Computed values

1. Cs2BiF5 (cesium bismuth fluoride) in I4mm: DFT-r2SCAN density 4.87 g/cm^3, cohesive energy E_c 3.75 eV atom⁻¹
2. As1 K1 O3 in Pbcn: DFT-r2SCAN atomic volume 16 Å³/atom; vs measured: volume 15.79 Å³/atom (100 K, diffraction)
3. Br3 Ge1 K1 in P213: DFT-r2SCAN rigidity modulus 3 GPa, modulus of elasticity 9 GPa
4. La2Rh5Te3 in P-4m2: DFT-r2SCAN density 9.26 g/cm^3, formation energy ΔE_cp relative to the most competing phases 162 meV/atom, cohesive energy E_c 4.97 eV atom⁻¹, Fermi-level density of states 0.52 per eV per atom
5. Al1 B1 Ca1 O4 in I-4: DFT-r2SCAN calculated electronic band gap 6.2 eV
6. NaLuBr4 (sodium lutetium bromide) in P2/c: r²SCAN+rVV10 calculated electronic band gap 4.6 eV
7. La2PtAs2 (lanthanum platinum arsenide) in P63/mmc: DFT-r2SCAN ΔE_f -1.6 eV atom⁻¹
8. LaOsAl2 in Cmcm: DFT-r2SCAN net magnetization 0.0 μ_B/atom